DFT results

r2SCAN run on tetragonal BaAu4Al8Ge (P4mm) finished: magnitude of the Ge quadrupole coupling constant = 3.77 MHz, Ge NQR frequency ν_NQR (highest line) = 0.629 MHz
r2SCAN run on fcc Nd (Fm-3m) finished: interstitial electron count per f.u. = 0.03
r2SCAN+rVV10 run on HfZr2Bi3 (Cmcm) (remark: metallic, and in good metals electrons carry most of the heat) finished: B/G ratio = 1.67, longitudinal elastic wave velocity (v_l) = 3.92 km/s, sound velocity v_T (shear mode) = 2.26 km/s, Debye-averaged speed of sound = 2.51 km/s, Debye temperature θ_D = 257 K, minimum lattice thermal conductivity = 0.55 W/mK
r2SCAN+U run on orthorhombic FrCrF5 (Pnma) finished: electric field gradient V_zz at Fr = 5.50 ×10²¹ V/m², η_Q(Fr) = 0.36, electric field gradient V_zz at Cr = -7.77 ×10²¹ V/m², η_Q(Cr) = 0.84, magnitude of the Cr quadrupole coupling constant = 28.2 MHz, Cr NQR frequency ν_NQR (highest line) = 15.7 MHz
r2SCAN run on tetragonal Zr2ZnGa (P4/mmm) finished: theoretical density = 7.13 g/cm³
r2SCAN run on orthorhombic CaLa5Zn6 (Cmmm) finished: DOS at the Fermi level = 0.90 per eV per atom
r2SCAN run on Ti6NiRh (I4/mmm) finished: volume per atom = 15.5 A^3/atom
r2SCAN run on BaSr6Mg6 (Immm) finished: volume per atom = 40.0 A^3/atom
r2SCAN+rVV10 run on orthorhombic BaThBr6 (Pmma) finished: barium 5p occupation number per atom = 6.0, occupied Ba 5p band center relative to the valence band maximum = -11.45 eV, thorium 6d occupation number per atom = 2.1, thorium 5f occupation number per atom = 0.6, occupied Th 5f band center relative to the valence band maximum = -1.67 eV, bromine 4p occupation number per atom = 5.4
r2SCAN run on LaNbO4 (I41/amd) finished: volume per atom = 16.5 A^3/atom [experiment: LaNbO4 (C2/c): volume 13.95 Å³/atom (diffraction)]
r2SCAN run on Ti5Nb5Sn6 (Amm2) finished: mean Bader charge on titanium atoms = 1.02 e, mean Bader charge on niobium atoms = 0.49 e, mean Bader charge on tin atoms = -1.26 e
r2SCAN+U run on orthorhombic Rb2BaPuO5 (Immm) finished: highest spin moment in any atom-centred sphere = 2.07 μB
r2SCAN run on monoclinic Ba2Ni2Ga (C2/c) finished: unscreened free-carrier plasma energy ħω_p = 2.48 eV, minimum Drude plasma frequency over polarization directions = 1.68 eV, lowest plasmon energy = 9.70 eV, negative of the ratio of the real to the imaginary part of the permittivity at 633 nm = 0.14, solar absorptance at zero transmittance = 44 %, fraction of daylight transmitted by a 10-nm-thick film = 31 %
r2SCAN with spin–orbit coupling run on tetragonal Rb2TiBr2Cl4 (I4/mmm) finished: spin splitting ΔE_VB = 0.00 meV, valence-band spin-splitting coefficient α = 0.00 eV Å, spin-orbit-induced spin splitting in the conduction band = 0.00 meV, linear spin-splitting coefficient of the conduction band = 0.00 eV Å
r2SCAN+rVV10 run on monoclinic C13H9AgN4O3 (Cc) finished: volume per atom = 9.8 A^3/atom
r2SCAN run on FeV2Se4 (Cm) finished: B/G ratio = 1.55, longitudinal elastic wave velocity (v_l) = 4.66 km/s, sound velocity v_T (shear mode) = 2.74 km/s, Debye-averaged speed of sound = 3.04 km/s, Debye temperature θ_D = 338 K, minimum lattice thermal conductivity = 0.79 W/mK